1. tetragonal NaHg4 intermetallic in I4/m: r2SCAN meta-GGA volume per atom 25.1 Å3/atom
2. hexagonal Na3BaCa3 intermetallic in P-6m2: r2SCAN meta-GGA transport spin polarization (negative if minority spins dominate) 0.00 %, smallest principal plasma frequency 2.12 eV, ħω_p (largest principal component) 2.74 eV, product of bulk resistivity and electron mean free path 30.5 10⁻¹⁶ Ω m², best-axis resistivity scaling figure of merit ρ0 × λ 26.9 10⁻¹⁶ Ω m², resistivity–mean free path product along the least favorable axis 41.5 10⁻¹⁶ Ω m²
3. tetragonal AgZn2AlTe4 (silver zinc aluminum telluride) in I-42m: r2SCAN meta-GGA calculated density 5.44 g/cm^3, energy relative to the most stable decomposition products 5 meV/atom, cohesive energy per atom 2.81 eV/atom
4. LaAsO4 in I41/amd: HSE06 hybrid DFT calculated smallest direct gap 6.19 eV, calculated density 5.15 g/cm^3, energy relative to the most stable decomposition products -169 meV/atom
5. Na6LiSc14As7S14 in R3: G0W0@r²SCAN, with spin-orbit coupling where it matters, averaged at 300 K, over all directions average electron effective mass (G0W0) 0.52 m_e
6. rhombohedral Co4Be2Ge3 (cobalt beryllium germanide) in R-3m: r2SCAN meta-GGA γ_min for Γ-point modes with ω > 50 cm⁻¹ 1.36, Gruneisen parameter of the highest-frequency Gamma-point phonon 2.04, dω/dP of the highest-frequency Γ-point mode 4.73 cm⁻¹ per GPa, ω_max(Γ) without LO-TO splitting 436 cm^-1, pressure-induced shift rate of the highest-frequency Raman peak 4.73 cm⁻¹ per GPa, bulk modulus from hydrostatic compression 188 GPa
7. alpha-O5V2: r2SCAN meta-GGA rigidity modulus 35 GPa, Young's modulus 88 GPa
8. hexagonal RbCuS (rubidium copper sulfide) in P6_3/mmc, (11-24) facet: r2SCAN meta-GGA surface energy γ 0.28 J/m²
9. tetragonal Sc4MgPdAu9 intermetallic in I4: r2SCAN meta-GGA formation energy -0.80 eV/atom
10. trigonal Se6Si2SnTi in P-31c: r²SCAN+rVV10 calculated density 4.66 g/cm^3
11. monoclinic O13Pb4SbSn2Ta(111) slab in C2: r2SCAN meta-GGA (remark: may be polar) surface energy γ 0.99 J/m²
12. Lu2Sc4SiS5 in C2/m: r²SCAN, from the Fermi surface mean free-carrier plasma frequency ωpl 4.59 eV
13. orthorhombic HoScRu2B4 (holmium scandium ruthenium boride) in Pmn2_1: r2SCAN meta-GGA calculated density 8.04 g/cm^3, energy relative to the most stable decomposition products 21 meV/atom, DOS at the Fermi level 0.57 per eV per atom
14. K2MoO2F4 in Cm, (001) surface: r²SCAN+rVV10 surface energy γ 0.34 J/m²
15. monoclinic NbV3O10 (niobium vanadium oxide) in Pc: r²SCAN+U calculated density 4.48 g/cm^3, energy relative to the most stable decomposition products 59 meV/atom
16. tetragonal C4NNb4Sc in P4/nmm: r2SCAN meta-GGA rigidity modulus 207 GPa, Young's modulus 502 GPa
17. tetragonal MnAl2CrN4 (manganese aluminum chromium nitride) in I-4: r2SCAN meta-GGA rigidity modulus 88 GPa, Young's modulus 228 GPa
18. h-MgO in P63/mmc: HSE06 hybrid DFT formation energy -2.75 eV/atom; vs experiment: MgO (NaCl type, Fm-3m): formation enthalpy = -601.7 kJ/mol, or -3.118 eV/atom (298 K)
19. monoclinic NpWO6 (neptunium tungsten oxide) in Pc: r²SCAN+U, with HSE06's ε∞ εs 16.2
20. orthorhombic O7P2V in Fdd2: r²SCAN+U volume per atom 12.8 Å3/atom; vs experiment: O7P2V (P21): volume = 12.38 Å³/atom (diffraction)
21. orthorhombic Nb3Be2Ge2 (niobium beryllium germanide) in Immm: GGA-PBEsol rigidity modulus 116 GPa, Young's modulus 286 GPa
22. tetragonal RuOs2Al2Ge3 (ruthenium osmium aluminum germanide) in P-4n2: HSE06 hybrid DFT calculated band gap 1.08 eV
23. tetragonal NaZn2InTe4 (sodium zinc indium telluride) in I-42m, wavelength: 470, thickness: 400, diameter: 20, bias: 0.8, gap: HSE06, bands: semilocal: a photodiode's simulation (drift-diffusion, with HSE06's gap and AMSET on r²SCAN's bands) photodiode 3 dB bandwidth 35.18 GHz, QE at 470 nm 100 %, bandwidth × quantum efficiency 35.13 GHz, photocurrent density at saturation 5914.5 A/cm²
24. cubic SbTe3 in Im-3m: r²SCAN+rVV10, from the Fermi surface mean free-carrier plasma frequency ωpl 9.39 eV
25. hexagonal ScW2C3 (scandium tungsten carbide) in P6_3/mmc: GGA-PBEsol rigidity modulus 169 GPa, Young's modulus 430 GPa
26. rhombohedral Dy2H4S in R-3m: r²SCAN+rVV10 formation energy -1.24 eV/atom
27. CaMnAlF7 in P2/m: r²SCAN+U bulk modulus B0 67 GPa
28. alpha-N4Si3: HSE06 hybrid DFT formation energy -1.19 eV/atom; vs experiment: formation enthalpy = -828.9 kJ/mol (α)
29. orthorhombic Ba3NaNd3O20Si6 in Ama2: r2SCAN meta-GGA (remark: 4f moments left out) net magnetization 0.00 μB/atom
30. cubic MgCuBe4 intermetallic in F-43m: GGA-PBEsol rigidity modulus 101 GPa, Young's modulus 232 GPa
31. tetragonal CsN3, temperature: 600, bands: hse06, carriers: holes, doping: 19: phonons at Γ and the response to a field (r²SCAN) DC dielectric constant specified in the AMSET settings 5.7, effective phonon energy for polar optical scattering 20 meV
32. GaAl3As4 in P-43m: r²SCAN+rVV10 formation energy -0.56 eV/atom